r2SCAN+rVV10 run on BaCaTe2 in R-3m finished: net spin moment = 0.0 μB per atom
r2SCAN run on LiHg2AlO4 in P2/c finished: energy above the convex hull of competing phases = 97 meV atom⁻¹
HSE06 run on LaOF in Pnma finished: computed E_g (direct) = 6.55 eV, computed band gap including spin-orbit coupling = 6.09 eV
HSE06 run on Hg2GeTe4 in No. 82 finished: computed E_gap = 0.8 eV; vs expt.: band gap 0.4 eV (polycrystal, Goldsmid-Sharp estimate from the measured Seebeck maximum)
r2SCAN run on Na2USiO6 in No. 11 finished: net spin moment = 0.0 μB per atom
r2SCAN run on Li2La8Si6O24(O2) in No. 174 finished: formation energy per atom = -3.3 eV atom⁻¹
HSE06 run on BiZnNbO6 in No. 113 finished: computed E_gap = 1.6 eV
HSE06 run on In2Al(BO3)3 in P-3c1 finished: computed E_g (direct) = 5.69 eV, computed band gap including spin-orbit coupling = 5.31 eV, ρ = 5.02 g/cc, energy above the convex hull of competing phases = 12 meV atom⁻¹
r2SCAN+rVV10 run on TaV3Se8 in No. 187 finished: formation energy per atom = -0.9 eV atom⁻¹
r2SCAN run on RhPd6Ag7Zn6 in No. 8 finished: formation energy per atom = -0.3 eV atom⁻¹
r2SCAN run on TaNi7P2 in No. 139 finished: ρ = 9.16 g/cc, energy above the convex hull of competing phases = 33 meV atom⁻¹, cohesive energy = 5.16 eV atom⁻¹, density of states at the Fermi energy = 0.76 per eV per atom
r2SCAN+rVV10 run on ZnSn(BO3)2 in No. 148 finished: electron DOS mass = 0.56 m0, DOS effective mass m_d* for holes = 6.44 m0, smallest splitting between the lowest and next conduction bands near the conduction band minimum = 3.05 eV, electron effective mass in the lightest direction = 0.45 m0, largest principal value of the conduction-band effective mass tensor = 0.93 m0, energy separation between the CBM and the opposite-spin conduction band edge = 0.00 eV
r2SCAN run on CuAu3Be4 (3-1-21) surface in No. 146 finished: surface formation energy = 1.4 J m-2
r2SCAN run on CoAs in No. 62 finished: G-modulus = 86 GPa, elastic modulus (E) = 219 GPa
r2SCAN run on Na2BaCu4O8 in Immm finished: ρ = 4.29 g/cc, energy above the convex hull of competing phases = 27 meV atom⁻¹, cohesive energy = 4.10 eV atom⁻¹
r2SCAN run on HfZrAgH3 in P4/nmm finished: compression modulus = 137 GPa
LDA run on Zr5In7Al5Sn3 in F222, (111) surface finished: surface formation energy = 1.3 J m-2
r2SCAN run on BeZrTa2N4 in No. 10 finished: ρ = 10.29 g/cc, energy above the convex hull of competing phases = 114 meV atom⁻¹, cohesive energy = 6.92 eV atom⁻¹, density of states at the Fermi energy = 0.07 per eV per atom
r2SCAN+rVV10 run on InAlS2 in No. 140 finished: V/N = 23 Å³/atom
r2SCAN run on Mo3Si5 in P4/mmm finished: ρ = 6.58 g/cc, energy above the convex hull of competing phases = 130 meV atom⁻¹, cohesive energy = 5.36 eV atom⁻¹, density of states at the Fermi energy = 0.42 per eV per atom
r2SCAN run on AgVMoO5(TeO3) in No. 14 finished: V/N = 15 Å³/atom
BEEF-vdW run on Pt4HgSn7 in No. 215 finished: ρ = 10.48 g/cc, energy above the convex hull of competing phases = 41 meV atom⁻¹, density of states at the Fermi energy = 0.38 per eV per atom
r2SCAN run on Co2Zr9S6 in No. 189 finished: formation energy per atom = -1.2 eV atom⁻¹
r2SCAN run on Pd2Mo5N3 in No. 156, nonmagnetic calculation finished: formation energy per atom = -0.3 eV atom⁻¹